Formula & Symmetry & measured & Method & V/N [Å³/atom] \\
\hline
Sr$_{2}$Ca$_{2}$SiGe$_{3}$N$_{4}$ & Pm, No. 6 & - & PET-OMat-S (machine-learned potential) & 17 \\
BeZn$_{2}$SeTe$_{2}$ & P3m1, No. 156 & - & GGA-PBEsol & 24 \\
Zn$_{3}$HgSe$_{4}$ & Cm, No. 8 & - & r²SCAN & 24 \\
KLiMnCl$_{6}$ & P312, No. 149 & - & r²SCAN & 26 \\
germanous oxide (GeO) & Pca2$_{1}$, No. 29 & - & r²SCAN+rVV10 & 16 \\
Fe$_{2}$NiPt$_{4}$In & Fmmm, No. 69 & - & r²SCAN & 15 \\
La$_{3}$AuAl$_{3}$Si$_{2}$ & P$\bar{6}$2m, No. 189 & - & PET-OMat-S (machine-learned potential) & 23 \\
Na$_{2}$H$_{6}$PtO$_{6}$ & P$\bar{3}$, No. 147 & volume = 9.33 Å³/atom (diffraction) & r²SCAN+D3(BJ) & 9 \\
MgBeZn2Te4 & Pm & - & r²SCAN & 28 \\
HgTe & P42/mnm & HgTe (F-43m): volume = 33.50 Å³/atom (diffraction) & r²SCAN & 38 \\
Ac1 Bi2 Li2 Rb1 & #164 & - & GGA-PBEsol & 33 \\
MgCu$_{2}$SiTe$_{2}$S$_{2}$ & Pmn2$_{1}$, No. 31 & - & MACE-MPA-0 (machine-learned potential) & 24 \\
Fe3Pt & P63/mmc & Fe3Pt (Pm-3m): volume = 14.49 Å³/atom (diffraction) & GGA-PBEsol & 12 \\
Mg$_{2}$Au$_{4}$CuSn & R$\bar{3}$m, No. 166 & - & r²SCAN & 18 \\
SrCaBi2O6 & R3 & - & GGA-PBEsol & 15 \\
SrCaPtAl & R3m & - & MACE-MPA-0 (machine-learned potential) & 31 \\